Calculated properties

revPBE+D3(BJ) gives SnGeSi2O8 (Pmmm) (+1.5% strain along the [010] axis, no transverse cell relaxation) a computed VBM–CBM gap of 1.88 eV.
AM05 gives tantalum(III) nitride (TaN) (P63/mmc) (under biaxial strain of -4.5% in the (0001) plane) an average volume per atom of 9.8 Å³ per atom. As measured, unstrained TaN (P63/mmc) has a volume of 9.89 Å³/atom (diffraction).
GGA-PBEsol predicts that HgLa2GeO6 (P4/mmm) has an enthalpy of formation of -1.98 eV per atom.
GFN1-xTB (tight binding) gives B1 lead monotelluride an average volume per atom of 30.2 Å³ per atom. In experiments on PbTe (Fm-3m), the volume is 33.61 Å³/atom (298 K, diffraction).
PET-OMAD-S (machine-learned potential) gives Sn2Si4C5Ge (Pm) (remark: without LO-TO splitting) a highest optical phonon frequency at Γ of 816 cm-1.
GGA-PBE gives MoTa2Si6 (Immm) an average volume per atom of 14.4 Å³ per atom.
HSE predicts that zirconium(IV) oxide (ZrO2) (Pbca) has a computed minimum vertical band gap of 5.505 eV. Experiment gives ZrO2 (monoclinic, P21/c) a smallest direct gap of 5.3 eV (electron energy loss spectroscopy).
GGA-PBE gives FeNiLuO4 (R3m) (biaxially strained by +3.6% in the (0001) plane, cell otherwise fixed) a largest on-site spin moment of 3.756 Bohr magnetons and an average in-plane stress (tensile positive) of 8.639 GPa.
GGA-PBEsol predicts that ZnCdO2 (Cm) (under biaxial strain of -2% in the (001) plane) has an average volume per atom of 13.7 Å³ per atom.
GGA-PBEsol predicts that CoPdNi (P3m1) has a lattice parameter a of 2.590 angstrom, a lattice parameter c of 6.197 angstrom, a mass per unit volume of 10.34 g/cm^3, an average distance from each atom to its closest neighbor of 2.469 angstrom, a shortest bond length from Co to its first coordination sphere of 2.408 angstrom and a longest Co–X distance (X = first-shell neighbor) of 2.616 angstrom.
HSE06@PBE predicts that rock-salt potassium fluoride has a computed minimum vertical band gap of 8.082 eV. When KF (Fm-3m) is measured, the band gap is 11.0 eV (NaCl structure, approximate value).
r²SCAN predicts that InCoAg2F7 (Imma) has a magnetization M of 0.27 μB per atom.
PET-MAD-S 1.6 (machine-learned potential) gives GaAl5P6 (P31m) (under biaxial strain of +1.6% in the (0001) plane) a strain energy of 6.051 meV atom⁻¹ and an average in-plane stress (tensile positive) of 2.896 GPa.
GGA-PBEsol predicts that TaLaPb2O6 (Pmm2) has a lattice parameter a of 3.951 angstrom, a b-axis lattice constant of 7.963 angstrom, a lattice parameter c of 5.450 angstrom, a mass per unit volume of 8.039 g/cm^3 and an average distance from each atom to its closest neighbor of 2.080 angstrom.
DFT-LDA predicts that Ni3PdSiGe3 (Pm) has an enthalpy of formation of -0.45 eV per atom.
HSE06@PBE predicts that cubic lanthanum aluminium oxide (Pm-3m) (+2% strain along the [110] axis, no transverse cell relaxation) has a computed VBM–CBM gap of 4.94 eV. When unstrained LaAlO3 (perovskite) is measured, the band gap is 5.6 eV (d-state bandgap).